{"compound": "tetragonal SrHfO₃", "method": "LDA", "theoretical energy band gap [eV]": 3.94, "experimental value": "SrHfO3 (cubic perovskite, Pm-3m): band gap = 6.1 eV"}
{"compound": "Mg₃SeTe₂", "space_group": "Imm2, #44", "system": "biaxial ε∥ = +2.25%, (010) plane", "method": "LDA", "elastic strain energy [meV per atom]": 5.834, "average in-plane stress (tensile positive) [GPa]": 1.497}
{"compound": "CoAgCuPd", "space_group": "P3m1", "system": "+1.6% biaxial strain in the (0001) plane", "method": "PBEsol", "lattice parameter a [Å]": 4.891, "lattice parameter c [Å]": 8.724, "theoretical density [g/cm^3]": 9.281, "mean NN distance [Å]": 2.515, "shortest Co–neighbor distance in the first coordination shell [Å]": 2.431, "maximum distance from Co to its first-shell neighbors [Å]": 2.682}
{"compound": "SrPbZr₂O₆", "space_group": "Pmm2, #25", "system": "uniaxial strain ε = -3.6% along [010]", "method": "MACE-MPA-0+D3(BJ) (machine-learned potential)", "elastic strain energy [meV per atom]": 11.12, "applied uniaxial stress (σ > 0 for tension) [GPa]": -6.157}
{"compound": "Ge₄S₂SeTe", "space_group": "Pm, #6", "system": "biaxial ε∥ = +2%, (001) plane", "method": "LDA", "elastic strain energy [meV per atom]": 4.956, "average in-plane stress (tensile positive) [GPa]": 1.916}
{"compound": "Al₆Sb₅Bi", "space_group": "P4̄m2, #115", "method": "r2SCAN", "formation enthalpy [eV per atom]": -0.22}
{"compound": "SnGeSi2O8", "space_group": "Pm", "system": "+2.4% uniaxial strain along [001]", "method": "r2SCAN", "volume per atom [Å³/atom]": 9.3}
{"compound": "high quartz (SiO₂)", "method": "PBE+D2", "energy relative to the Ima2 phase [meV per atom]": -17.06}
{"compound": "K₂PdNi₃O₆", "space_group": "C2/m, #12", "method": "PBE+U", "volume per atom [Å³/atom]": 16.3}
{"compound": "Zn₂AsH", "space_group": "P4/mmm, #123", "method": "PBEsol", "elastic constant C13 [GPa]": 57.78, "elastic constant C33 [GPa]": 140.0, "elastic constant C44 [GPa]": 29.91, "Poisson's ratio νH in the Hill approximation": 0.356, "vL (polycrystal) [km/s]": 4.421, "transverse sound velocity vt of the polycrystalline aggregate [km/s]": 2.088}
{"compound": "AuAlO₂", "space_group": "P3m1, #156", "method": "LDA", "remark": "doubtful", "density of states within about 0.2 eV of the Fermi energy [states/eV per atom]": 0.437}
{"compound": "Ba3SrSi8", "space_group": "R32", "system": "-1.6% biaxial strain in the (11-20) plane", "method": "PET-OMat-S (machine-learned potential)", "elastic strain energy [meV per atom]": 4.105, "average in-plane stress (tensile positive) [GPa]": -1.650}
{"compound": "InB₂As₃", "space_group": "P6̄m2, #187", "method": "PBE+D3(BJ)", "lattice parameter a [Å]": 3.411, "lattice parameter c [Å]": 21.79, "theoretical density [g/cm^3]": 5.464, "mean NN distance [Å]": 2.172, "shortest As–neighbor distance in the first coordination shell [Å]": 1.969, "maximum distance from As to its first-shell neighbors [Å]": 2.719}
{"compound": "SnSi₃S₈", "space_group": "Pmmm, #47", "method": "PBEsol", "theoretical energy band gap [eV]": 0.00}
{"compound": "Zn₂TeSe", "space_group": "P4̄m2, #115", "system": "ε_biax = +1% in the (100) plane, all other strains zero", "method": "HSE06@PBE", "theoretical minimum direct energy gap [eV]": 1.582, "experimental value": "unstrained ZnSe0.5Te0.5 (alloy, F-43m): band gap = 2.3 eV"}
{"compound": "Ta4VN5", "space_group": "I4/m", "method": "LDA", "density of states within about 0.2 eV of the Fermi energy [states/eV per atom]": 0.491, "spin polarization near the Fermi level [%]": 27.77, "largest single-site spin moment (m_max) [μB]": 1.211}
{"compound": "potarite (PdHg)", "system": "biaxial ε∥ = +3%, (001) plane", "method": "PET-OMat-S (machine-learned potential)", "volume per atom [Å³/atom]": 18.3, "experimental value": "unstrained PdHg (P4/mmm): volume = 16.95 Å³/atom (diffraction)"}
{"compound": "NaPb", "space_group": "Pm3̄m, #221", "method": "r2SCAN", "theoretical density [g/cm^3]": 7.022, "mean NN distance [Å]": 3.282, "lattice parameter a [Å]": 3.790, "d_min(Pb–any atom) [Å]": 3.282}
{"compound": "Mg₂PBr", "space_group": "P6̄m2, #187", "method": "PBEsol", "volume per atom [Å³/atom]": 24.2}
{"compound": "MgZnO2", "space_group": "R-3m", "method": "HSEsol", "theoretical minimum direct energy gap [eV]": 4.718, "experimental value": "MgZnO2 (alloy, P63mc): band gap = 4.5 eV (film)"}
{"compound": "Mn2Fe5PtB4", "space_group": "Pm", "method": "LDA", "remark": "doubtful", "net magnetic moment μ [μB per atom]": 0.59}
{"compound": "CoPdNi₂", "space_group": "I4/mmm, #139", "method": "WC", "theoretical energy band gap [eV]": 0.00}
{"compound": "AgCuAl", "space_group": "Imm2, #44", "system": "uniaxial strain ε = +1% along [001]", "method": "r2SCAN", "theoretical energy band gap [eV]": 0.00}
{"compound": "AsTaO4", "space_group": "Pnna", "method": "HSE06@PBE", "theoretical minimum direct energy gap [eV]": 4.391}